Formula & Symmetry & Case & Theory & Remark & Result & experimental value \\
\hline
PtCs$_{2}$S$_{2}$ & Immm, No. 71 & - & HSE06@PBE & - & theoretical band gap E$_{g}$ 2.31 eV & - \\
NiAs-type MgS & - & - & DFT-r2SCAN & - & atomic volume 17.6 Å^3/atom & MgS (Fm-3m): volume = 17.61 Å³/atom (diffraction) \\
Hg$_{2}$Cd$_{3}$MgTe$_{6}$ & P3m1, No. 156 & under uniaxial strain of +3.6% in the [1$\bar{1}$00] direction, other dimensions fixed & DFT-PBEsol & doubtful: differences from other cells or methods may come from unequal k-meshes, smearings or other settings & min. optical phonon freq. at Γ (imag. as negative) 16.83 cm⁻¹ & - \\
CoIrCaSi$_{2}$ & I$\bar{4}$m2, No. 119 & - & PET-OMat-S (machine-learned potential) & - & B$_{0}$ 126 GPa & - \\
LiTaF6 & Fm-3m & - & DFT-r2SCAN & - & atomic volume 15.0 Å^3/atom & - \\
Mg$_{3}$SSe$_{2}$ & Immm, No. 71 & at a pressure of 10 GPa & PET-MAD-S 1.6 (machine-learned potential) & - & atomic volume 17.4 Å^3/atom & - \\
CuNiSb$_{2}$ & P$\bar{3}$m1, No. 164 & - & DFT-PBEsol & - & atomic volume 17.9 Å^3/atom & volume = 18.26 Å³/atom (diffraction) \\
CdI2-type VI$_{2}$ & - & uniaxially strained by +1.5% along [1$\bar{1}$00] & rVV10 & without LO-TO splitting & top zone-centre optical mode 188 cm⁻¹ & - \\